Task: estimate the PBEsol result for rock-salt sodium hydride (remark: without LO-TO splitting).
Answer: ω_max(Γ) 522 1/cm
In experiments on it, the highest zone-centre phonon is 500.3 cm⁻¹ (powder, zone-centre TO phonon).

Task: estimate the HSE06 result for monoclinic Ca4CdSrTe6 (space group C2/m, No. 12).
Answer: calculated energy band gap 2.19 eV